Formula, Space group, Method, Remark, Result, expt.
rhombohedral potassium nonachlorodimolybdate(III) (K3Mo2Cl9), #146, r²SCAN, -, density 2.80 g/cm³; energy above competing phases -2 meV/atom; cohesive energy 3.51 eV/atom, -
double perovskite Cs2CuInBr6, -, PBE0, -, net moment 0.0 μB/atom, -
Li2GaAlTe4, I-4, "HSE06, on r2SCAN's cells", -, HSE06 gap's slope with pressure -38.8 meV per GPa, -
FeBr3, P1, PBE, -, energy of formation -0.5 eV/atom, "FeBr3 (R-3): formation enthalpy = -268.2 kJ/mol, or -0.6949 eV/atom (298 K)"
SrAu2O4, I41/a, r2SCAN+rVV10, -, volume 14 Å³/atom, volume = 13.88 Å³/atom (diffraction)
hexagonal B2 Si1 V2, #194, r²SCAN, -, shear modulus 101 GPa; Young's modulus 260 GPa, -
cubic Al6 Co1 Eu2, #225, PBE, -, largest atomic moment 6.65 μB; magnetisation 0.00 T; size of the spin polarisation at Fermi level 0.0 %; lead of parallel spins over the best other order -29.4 meV per magnetic atom, -
TaTeSe, P63mc, r2SCAN+D4, the magnetic order is undecided, net moment 0.3 μB/atom, -
hexagonal B1 Ge2 V6, #189, r²SCAN, -, energy of formation -0.5 eV/atom, -
PbFCl-type EuIF, -, r²SCAN, -, density 6.06 g/cm³; energy above competing phases -60 meV/atom; cohesive energy 4.48 eV/atom, -
Na3WCl6, P21/c, r2SCAN+rVV10, -, volume 22 Å³/atom, -
orthorhombic Ca1 Cu2 S2, #58, r²SCAN, -, volume 18 Å³/atom, -